Computed values

[PBEsol] hexagonal diamond Si in P63/mmc, +3% biaxial strain in the (0001) plane (remark: without LO-TO splitting): highest Γ-point phonon frequency = 490 1/cm; vs expt.: unstrained Si (4-layer polytype, P63/mmc): highest zone-centre phonon 516 cm⁻¹ (powder, Raman at room temperature)
[r²SCAN] ordered Si1.5Ge3.5C in Cm, #8: E_f = 0.38 eV per atom